{"compound": "dhcp Co", "system": "(0001)-oriented surface, 18.2 Å film", "observed": "Co (hcp, P63/mmc): work function 5.1 eV ((0001) face, 300 K, photoemission)", "method": "PBE", "workfunction [eV]": 5.0}
{"compound": "Ti2CN", "space_group": "#123", "system": "(110)-oriented surface, 8.5 Å film", "method": "LDA", "workfunction [eV]": 3.9}
{"compound": "tetragonal Mn2As", "space_group": "P4/nmm", "system": "(001) surface, 12.6 Å film", "method": "r²SCAN", "workfunction [eV]": 3.7}
{"compound": "PdNi3", "system": "slab cut parallel to the (110) plane, about 8 Å thick ({111} on the underlying cubic axes), with Au for the outermost Pd", "method": "r²SCAN", "workfunction [eV]": 5.0}
{"compound": "TiNbB2", "space_group": "#38", "system": "(010)-oriented surface, 6.5 Å film", "method": "r²SCAN", "workfunction [eV]": 3.9}
{"compound": "NbWTe4", "space_group": "Cm", "system": "sheet, 4 layers", "method": "rev-vdW-DF2", "workfunction [eV]": 5.1}
{"compound": "BeOs2Si", "system": "slab cut parallel to the (110) plane, about 8 Å thick (on the ordered crystal's own axes)", "method": "PBE", "workfunction [eV]": 5.0}
{"compound": "HfTaSe4", "space_group": "#12", "system": "ultrathin sheet, 4 layers", "method": "LDA", "workfunction [eV]": 5.0}
{"compound": "SrAl2Si2", "space_group": "#164", "system": "(11-20)-oriented surface, 6.3 Å film", "method": "PBEsol", "workfunction [eV]": 3.8}
{"compound": "Be2GaTi3", "space_group": "#164", "system": "(10-10)-oriented surface, 7.3 Å film", "method": "PBEsol", "workfunction [eV]": 3.9}
{"compound": "TaNb2Al9", "space_group": "#71", "system": "(001)-oriented surface, 17.2 Å film", "method": "WC", "workfunction [eV]": 4.1}
{"compound": "PtNiSi2", "space_group": "#31", "system": "(100)-oriented surface, 7.0 Å film", "method": "PBE", "workfunction [eV]": 4.9}
{"compound": "HfSeTe", "system": "antimony on the selenium site in a sheet, 14.3% Sb", "method": "PBEsol", "remark": "doubtful", "workfunction [eV]": 5.1}
{"compound": "Cr2Al", "system": "(110) film, about 8 Å thick, with Mg for the outermost Al", "method": "PBEsol", "workfunction [eV]": 4.3}
{"compound": "MoP", "space_group": "#194", "system": "(10-10)-oriented surface, 11.1 Å film", "method": "PW91", "workfunction [eV]": 4.8}
{"compound": "SnSiS2TeSe", "system": "ultrathin sheet", "method": "vdW-DF-C09", "remark": "doubtful", "workfunction [eV]": 4.9}
{"compound": "ordered NiGe0.5Si0.5", "space_group": "#31", "system": "(100)-oriented surface, 5.0 Å film", "method": "PBEsol", "workfunction [eV]": 4.6}
{"compound": "HfWC", "space_group": "#156", "system": "(11-20)-oriented surface, 6.2 Å film", "method": "PBE", "workfunction [eV]": 3.4}
{"compound": "rock-salt LuBi", "space_group": "Fm-3m", "system": "(001) surface, 6.1 Å film", "method": "r²SCAN", "workfunction [eV]": 4.2}
{"compound": "Fe3Co2Ni", "space_group": "P-3m1", "system": "(11-20) surface, 6.0 Å film", "method": "r2SCAN+rVV10", "workfunction [eV]": 5.0}
{"compound": "SrZrTe6", "space_group": "#38", "system": "ultrathin sheet, 2 layers", "method": "PBE+D3(BJ)", "remark": "doubtful", "workfunction [eV]": 4.3}
{"compound": "ordered Sc0.8In0.2N", "space_group": "#12", "system": "(100)-oriented surface, 4.6 Å film", "method": "PBE", "workfunction [eV]": 3.3}
{"compound": "ScGaAl2P4", "space_group": "P4/mmm", "system": "(110) surface, 12.9 Å film", "method": "r2SCAN+rVV10", "workfunction [eV]": 4.7}
{"compound": "MnCo", "space_group": "#187", "system": "(11-20)-oriented surface, 8.5 Å film", "method": "PBEsol", "remark": "doubtful", "workfunction [eV]": 4.5}